Measurements on unstrained Sc2O3 (Ia-3) find a volume of 11.89 Å³/atom (296 K, diffraction). At the PET-OMat-S (machine-learned potential) level, Sc2O3 in R-3c (-2% uniaxial strain parallel to [1-100]) shows an atomic volume of 12 Å3/atom. At the PET-OMAD-S+D3(BJ) (machine-learned potential) level, MoSTe in P-3m1 (+3% biaxial strain in the (0001) plane, other dimensions held) shows a ΔE vs. the undeformed cell of 24.21 meV/atom and a half-trace of the in-plane stress tensor (compression negative) of 6.393 GPa. At the PBE+D3(BJ) level, In5GaSbBi5 in Pmm2 (uniaxial strain ∥ [010]: +2%, transverse dimensions constant) shows an electronic density of states near the Fermi level (within about 0.4 eV) of 0.378 states/eV per atom, a ΔE vs. the undeformed cell of 2.412 meV/atom and an axial stress under uniaxial loading (tensile positive) of 1.400 GPa. According to PBE+D3(BJ), TiSn3S7Se in P3m1 (-1.6% uniaxial strain parallel to [1-100]) has a lattice constant a of 3.578 Å, a c lattice constant of 23.43 Å, a density ρ of 4.479 g/cc, an average nearest-neighbor distance of 2.531 Å, a minimum first-shell distance around S of 2.410 Å and a maximum first-shell bond length around sulfur of 2.570 Å. At the MACE-MPA-0 (machine-learned potential) level, CuAlTi2O6 in R3 shows a frequency of the lowest Γ-point optical mode (negative values denote imaginary frequencies) of 76.46 cm-1. At the DFT (PBEsol) level, Mn3PtN in R-3m (at 16 GPa) shows a volume change of -8.389 %. At the RPBE level, Mn2SSe in R-3m (ferromagnetic (10-10) sheets with alternating magnetization) shows a magnetization M of 0.0 μB/atom. According to SevenNet-l3i5 (machine-learned potential), Sc4InN5 in C2/m has a frequency of the lowest Γ-point optical mode (negative values denote imaginary frequencies) of 131.2 cm-1. According to DFT (PBE), YIn5N6 in C2/m has an atomic volume of 13 Å3/atom. At the rev-vdW-DF2 level, BaSrHf2O6 in Fm-3m (remark: doubtful: it includes the strain energy of another functional's geometry) shows an E − E(P4/mmm order, 33% unlike pairs) of 4.316 meV/atom. According to DFT (PBE), Cr2S3 in R-3 (at the lattice parameters of Cr2Se3) has a magnetization M of 1.2 μB/atom. According to MACE-MPA-0 (machine-learned potential), TiW3 in Ama2 has an E_form of 0.1 eV atom⁻¹. According to DFT (PBE), V2STe2 in P3m1 (-1.2% equibiaxial strain in (0001)) has a half-trace of the in-plane stress tensor (compression negative) of -2.658 GPa. As measured, WSe2 (P63/mmc) has a Young's modulus of 258.6 GPa (monolayer). At the rev-vdW-DF2 level, WSe2 in R3m (at the lattice parameters of WS2) shows an arithmetic mean of the Voigt and Reuss shear moduli of 71.41 GPa, a Hill-averaged Young's modulus of 177.8 GPa, a C11 of 287.0 GPa, a C12 of 67.56 GPa and a C13 of 58.18 GPa. At the DFT (PBEsol) level, Y2ScGaN4 in R-3m (uniaxial strain ∥ [1-100]: -4.5%, transverse dimensions constant) shows a calculated band-gap energy of 0.4 eV. According to DFT (LDA), SnPtS4 in C2/m (-2% equibiaxial strain in (100)) has a hole conductivity effective mass (directional harmonic mean) of 0.440 m_e, a ΔE vs. the undeformed cell of 8.936 meV/atom and a half-trace of the in-plane stress tensor (compression negative) of -3.704 GPa. At the DFT (PBEsol) level, GeSi7 in Cm (at 2 GPa) shows a lattice constant a of 12.71 Å, a lattice parameter b of 3.836 Å, a c lattice constant of 6.637 Å, a density ρ of 2.806 g/cc, an average nearest-neighbor distance of 2.339 Å and a minimum first-shell distance around Si of 2.328 Å. At the revPBE level, ZrRuNiSi2 in I-4m2 shows an electronic density of states near the Fermi level (within about 0.2 eV) of 0.497 states/eV per atom. At the DFT (PBEsol) level, Ta3CN2 in Amm2 (-1.5% equibiaxial strain in (001)) shows an electronic density of states near the Fermi level (within about 0.2 eV) of 0.213 states/eV per atom. At the optB88-vdW level, AgAlMo2O8 in P2/c shows an atomic volume of 12 Å3/atom. According to DFT (LDA), ScGe2SbTe5 in P3m1 (remark: doubtful: it includes the strain energy of another functional's geometry) has an E_form of -0.4 eV atom⁻¹. According to DFT (r2SCAN), LaHfCoAu in Amm2 has an electronic density of states near the Fermi level (within about 0.2 eV) of 0.755 states/eV per atom and an average vF of 3.645 10⁵ m/s. At the hybrid DFT (HSE06) level, PbSi7 in Amm2 (remark: doubtful: the gap is so narrow that the bands may be crossed or inverted) shows a calculated direct band gap of 0.410 eV. According to r2SCAN+rVV10, Re2S3Te in Imm2 has an electronic density of states near the Fermi level (within about 0.4 eV) of 0.476 states/eV per atom.